Compound  Symmetry  Method  Remark  Volume [Å³/atom]  expt.
Cd3ZnSe4  Amm2  r2SCAN  -  27.3  -
In8P3NAs4  R3m, no. 160  PBEsol  -  25.3  -
tungsten dioxide  Fddd, no. 70  LDA  -  10.5  WO2 (P21/c): volume = 11.09 Å³/atom (diffraction)
zinc-blende mercury telluride  -  PBEsol  -  34.5  volume = 33.85 Å³/atom (diffraction)
NiAgAl3  P3m1, no. 156  r2SCAN  -  15.4  -
Ge3SnSi2N8  Pm, no. 6  PBEsol+D3  -  12.4  -
fcc gold  -  PBE  -  18.0  volume = 16.88 Å³/atom (293 K, diffraction)
SiS2O6  P21/c  SevenNet-l3i5 (machine-learned potential)  -  13.0  -
CoNiSi2  Pmc21, no. 26  MACE-MPA-0 (machine-learned potential)  -  11.9  -
InGa2P2As  Imm2, no. 44  PBE  -  23.5  -
α-berlinite (aluminum phosphate)  -  MACE-MPA-0 (machine-learned potential)  -  14.0  volume = 12.88 Å³/atom (298 K, diffraction)
Ga3Al2AsSb4  Imm2  SevenNet-0 (machine-learned potential)  -  28.7  -
SrCa2F6  P-3m1, no. 164  PET-MAD-S 1.6 (machine-learned potential)  -  14.4  -
Sn2S3Te  Ima2, no. 46  PBE  -  26.9  -
CdMgAl4O8  F-43m  PBEsol  -  10.0  -
Ba2Si3Ge  Imm2, no. 44  SevenNet-l3i5 (machine-learned potential)  -  26.6  -
ZrNb2N3  Amm2  PBEsol  -  11.1  -
Zr6FeTeS  P-6, no. 174  MACE-MPA-0 (machine-learned potential)  -  19.9  -
InAlPAs  R3m, no. 160  PBEsol  -  24.1  -
Mg6SSe2Te3  Cm, no. 8  PBE  -  29.7  -
antiperovskite Ca3PbO  Pm-3m, no. 221  WC  -  22.2  volume = 22.77 Å³/atom (diffraction)
nickel oxide  Fm-3m, no. 225  PET-OMat-S (machine-learned potential)  not the ground state  9.4  volume = 9.11 Å³/atom (diffraction)
YTh  P4/mmm, no. 123  PET-MAD-S 1.6 (machine-learned potential)  -  32.1  -
GeSn4SiN8  Pm, no. 6  PBEsol  -  14.7  -